Simulation summary

[PET-OMAD-S (machine-learned potential)] MgPbSeTe (space group R3m) (remark: without LO-TO splitting): ω_max(Γ) = 198 cm^-1
[PET-OMAD-S (machine-learned potential)] GaAl3N4 (space group P-4m2), +3% uniaxial strain along [001], other dimensions held (remark: without LO-TO splitting): ω_max(Γ) = 785 cm^-1
[DFT (PBEsol)] CNTi₂ (space group P4/mmm) (remark: without LO-TO splitting): ω_max(Γ) = 613 cm^-1
[PET-OMAD-S (machine-learned potential)] AlNb (space group I4₁/amd) (remark: without LO-TO splitting): ω_max(Γ) = 326 cm^-1
[PET-OMAD-S (machine-learned potential)] Al₃N₂P (space group I4̄m2) (remark: without LO-TO splitting): ω_max(Γ) = 635 cm^-1
[DFT (PBEsol)] cubic cerium(IV) oxide, under biaxial strain of -1.5% in the (001) plane (remark: without LO-TO splitting): ω_max(Γ) = 461 cm^-1; vs lab value: unstrained CeO2 (cubic fluorite, Fm-3m): highest zone-centre phonon 462 cm⁻¹ (powder, Raman spectroscopy)
[SevenNet-0 (machine-learned potential)] AlCuIr (space group P3m1) (remark: without LO-TO splitting): ω_max(Γ) = 381 cm^-1
[DFT (PBEsol)] titanium dicarbide (TiC₂) (space group P6/mmm), with the lattice vectors of TiB₂ (remark: without LO-TO splitting): ω_max(Γ) = 475 cm^-1